Simulation summary

HSE06 gives neutral antisite Al on the Ga sublattice in GaAl2N3 in P4/nmm (48-atom cell) a calculated widest gap near the Fermi level of 3.857 eV and a calculated gap between filled and empty levels of 3.857 eV. When GaAl2N3 (alloy, P63mc) is measured, the band gap is 4.87 eV (film, optical transmittance and reflectance).
revPBE0 gives In7PAsSb5 in P1 a calculated widest gap near the Fermi level of 0.857 eV and a calculated gap between filled and empty levels of 0.857 eV.
AK13 gives Ga5AlP6 in P-4m2 a calculated widest gap near the Fermi level of 2.590 eV and a calculated gap between filled and empty levels of 2.590 eV.
RS-DDH gives Mg substituting for Be in Sr3BeN2O in P4/mmm (1 in 4) a calculated widest gap near the Fermi level of 1.975 eV and a calculated gap between filled and empty levels of 1.975 eV.
HSE06 predicts that Y-site Hf (site 1 of 2) in La3YO6 in R-3 (1 in 4) has a calculated widest gap near the Fermi level of 5.000 eV and a calculated gap between filled and empty levels of 0.000 eV.
HSE06 gives Ge-site B in ordered BeGeP0.5As1.5 in C2 (1 in 8) a calculated widest gap near the Fermi level of 1.205 eV and a calculated gap between filled and empty levels of 0.000 eV.
HSE06 predicts that B-site Be (site 2 of 4) in B3P2As in Pmm2 (1 in 12) has a calculated widest gap near the Fermi level of 1.482 eV and a calculated gap between filled and empty levels of 0.000 eV.
LDA predicts that neutral interstitial O in MgSn2O3 in Pmmn (24-atom cell) has a calculated widest gap near the Fermi level of 1.339 eV and a calculated gap between filled and empty levels of 1.339 eV.
r2SCAN gives O-site N (site 2 of 2) in CuAsO4 in C2/c (3.12% N) a calculated widest gap near the Fermi level of 1.290 eV and a calculated gap between filled and empty levels of 1.290 eV.
HSE12s gives CsSc3Cu2Te6 in C2/m a calculated widest gap near the Fermi level of 0.954 eV and a calculated gap between filled and empty levels of 0.954 eV.
HSE06+D3(BJ) predicts that Ge-site Zn in germanium(IV) sulfide (GeS2) in P42/nmc (1 in 8) has a calculated widest gap near the Fermi level of 2.076 eV and a calculated gap between filled and empty levels of 0.000 eV. In experiments on undoped GeS2 (phase not stated), the band gap is 3.4 eV.
N12-SX predicts that a neutral Nb-site vacancy in TaNbO5 in C2 (28-atom cell) has a calculated widest gap near the Fermi level of 3.265 eV, a calculated gap between filled and empty levels of 3.265 eV, a net spin moment of the cell of 1 μB and a largest spin moment on one atom of 0.466 μB.